Computed values

## Mo5S7SeTe2, tellurium-site iodine (I_Te) (site 2 of 2) in a sheet, 16.7% I doping
HSE06 results
remark: doubtful
calculated widest gap in the density of states around EF: 0.844 eV

## Ga2TeS, 2D sheet
r2SCAN results
calculated widest gap in the density of states around EF: 1.676 eV
calculated electronic gap between occupied and empty levels: 1.676 eV

## ZnBa2Si2O7 [C2/c]
DD-PBE0 results
calculated widest gap in the density of states around EF: 7.480 eV
calculated electronic gap between occupied and empty levels: 7.480 eV

## Zn2PN3 [Cmc2_1]
DD-RSH-CAM results
calculated widest gap in the density of states around EF: 4.900 eV
calculated electronic gap between occupied and empty levels: 4.900 eV
experiment: band gap = 3.7 eV (powder, diffuse reflectance)

## Ta2Bi4O11 [P-1]
AM05 results
calculated widest gap in the density of states around EF: 2.759 eV
calculated electronic gap between occupied and empty levels: 2.759 eV

## CaB2C2 [I4/mcm], calcium-site yttrium (Y_Ca), substitution level 1/8
HSE06 results
calculated widest gap in the density of states around EF: 0.780 eV
calculated electronic gap between occupied and empty levels: 0.000 eV

## MnNaRb2F6 [I4/mmm], manganese-site nickel (Ni_Mn), substitution level 1/4
DD-RSH-CAM results
remark: doubtful
calculated widest gap in the density of states around EF: 4.724 eV

## stannite HgCu2SiTe4, silicon-site molybdenum (Mo_Si), substitution level 1/5
B3LYP results
calculated widest gap in the density of states around EF: 1.406 eV
calculated electronic gap between occupied and empty levels: 1.406 eV
total magnetic moment per cell: 2 Bohr magnetons
maximum local spin moment: 1.693 Bohr magnetons

## UCaLiF8 [I-4], uranium-site tungsten (W_U), substitution level 1/4
r2SCAN results
calculated widest gap in the density of states around EF: 2.586 eV
calculated electronic gap between occupied and empty levels: 0.000 eV

## ZnPVO5 [C2/c]
HISS results
calculated widest gap in the density of states around EF: 4.091 eV
calculated electronic gap between occupied and empty levels: 4.091 eV
maximum local spin moment: 1.636 Bohr magnetons

## Au2K3CsSb2 [Pm], neutral gold-on-cesium antisite defect (Au_Cs), 32-atom simulation cell
PBEsol results
calculated widest gap in the density of states around EF: 0.793 eV
calculated electronic gap between occupied and empty levels: 0.793 eV

## Sn2Zn3MgO8 [C2/m], neutral oxygen-site vacancy (V_O) (next to 1 Mg, 2 Sn and 1 Zn), 28-atom simulation cell
HSE06 results
calculated widest gap in the density of states around EF: 1.976 eV
calculated electronic gap between occupied and empty levels: 1.976 eV

## Ga7InP5As3 [Cm], gallium-site germanium (Ge_Ga) (site 6 of 7), 7.14% Ge doping
HSE06 results
remark: doubtful
calculated widest gap in the density of states around EF: 0.916 eV

## V2O5 (vanadium(V) oxide) [P-1]
HSE06 results
calculated widest gap in the density of states around EF: 3.233 eV
calculated electronic gap between occupied and empty levels: 3.233 eV
experiment: V2O5 (Pmmn): optical gap = 2.31 eV (powder, diffuse reflectance)

## SnBe2SiP4 [I-4], beryllium-site gold (Au_Be) (site 1 of 2), substitution level 1/10
HSE06 results
calculated widest gap in the density of states around EF: 0.977 eV
calculated electronic gap between occupied and empty levels: 0.000 eV
total magnetic moment per cell: 1 Bohr magnetons
maximum local spin moment: 0.123 Bohr magnetons

## Hf2FePtSb2 [I-42d]
PBEsol results
calculated widest gap in the density of states around EF: 1.150 eV
calculated electronic gap between occupied and empty levels: 1.150 eV

## 2H-silver aluminate, aluminum-site lithium (Li_Al), substitution level 1/8
r2SCAN results
calculated widest gap in the density of states around EF: 1.718 eV
calculated electronic gap between occupied and empty levels: 0.000 eV
experiment: undoped AgAlO2 (Pna21): band gap = 2.83 eV

## Cd2HgZnSe4 [Amm2]
evGW0@r²SCAN results
calculated widest gap in the density of states around EF: 0.788 eV
calculated electronic gap between occupied and empty levels: 0.788 eV

## NiAs-type magnesium telluride
LAK results
calculated widest gap in the density of states around EF: 1.330 eV
calculated electronic gap between occupied and empty levels: 1.330 eV
experiment: MgTe (phase not stated): band gap = 3.49 eV

## Li5NbO5 [C2/c], neutral Nb vacancy, 44-atom cell
HSE06 results
calculated widest gap in the density of states around EF: 1.968 eV
calculated electronic gap between occupied and empty levels: 1.968 eV
total magnetic moment per cell: 3 Bohr magnetons
maximum local spin moment: 0.771 Bohr magnetons

## InAlPSb [Cc]
SCAN results
calculated widest gap in the density of states around EF: 1.243 eV
calculated electronic gap between occupied and empty levels: 1.243 eV

## Al2GaSc3N6 [P3m1]
HSE06 results
calculated widest gap in the density of states around EF: 4.053 eV
calculated electronic gap between occupied and empty levels: 4.053 eV

## thortveitite (Sc2Si2O7) [C2/m], Sb substituting for Sc, 12.5% Sb
M05 results
calculated widest gap in the density of states around EF: 5.749 eV
calculated electronic gap between occupied and empty levels: 5.749 eV

## Ga4PAs2Sb [Amm2], neutral antimony-site vacancy (V_Sb), 32-atom simulation cell
AM05 results
remark: doubtful: the moment doesn't fit the electron count, so bands are partly filled on this k-mesh
calculated widest gap in the density of states around EF: 0.212 eV
calculated electronic gap between occupied and empty levels: 0.000 eV

## GaInN2 [Amm2], indium-site lead (Pb_In) (site 2 of 3), substitution level 1/8
r2SCAN results
calculated widest gap in the density of states around EF: 0.357 eV
calculated electronic gap between occupied and empty levels: 0.000 eV
experiment: In0.5Ga0.5N (alloy, wurtzite, P63mc): band gap = 1.75 eV (film, 295 K, optical absorption)

## Zn7S5Se2 [Imm2], neutral sulfur-site vacancy (V_S) (site 3 of 3), 28-atom simulation cell
DSH results
calculated widest gap in the density of states around EF: 3.018 eV
calculated electronic gap between occupied and empty levels: 3.018 eV

## ZrS3 [P21/m], Ag substituting for Zr, 12.5% Ag
rVV10 results
calculated widest gap in the density of states around EF: 0.380 eV
calculated electronic gap between occupied and empty levels: 0.000 eV
experiment: undoped ZrS3 (P21/m): band gap = 2.0 eV (roughly, at an unstated temperature)

## Al3N2P [Cm], neutral phosphorus-site vacancy (V_P) (site 1 of 2), 36-atom simulation cell
GW (G0W0 from r²SCAN) results
calculated widest gap in the density of states around EF: 0.839 eV
calculated electronic gap between occupied and empty levels: 0.839 eV

## YInO3 [P63cm], Mo substituting for In, 1 in 6
HSE06 results
calculated widest gap in the density of states around EF: 1.838 eV
calculated electronic gap between occupied and empty levels: 1.034 eV
total magnetic moment per cell: 1 Bohr magnetons
experiment: undoped YInO3 (P63cm): band gap = 3.8 eV (powder, diffuse reflectance edge)

## Zn6HgCdSe8 [P-42m]
HISS results
calculated widest gap in the density of states around EF: 2.300 eV
calculated electronic gap between occupied and empty levels: 2.300 eV

## CrSrF4 [I4/mcm], fluorine-site oxygen (O_F), substitution level 1/16
TASK results
calculated widest gap in the density of states around EF: 1.316 eV
calculated electronic gap between occupied and empty levels: 1.316 eV

## LiK2BO3 [P1]
HSE06 results
calculated widest gap in the density of states around EF: 5.388 eV
calculated electronic gap between occupied and empty levels: 5.388 eV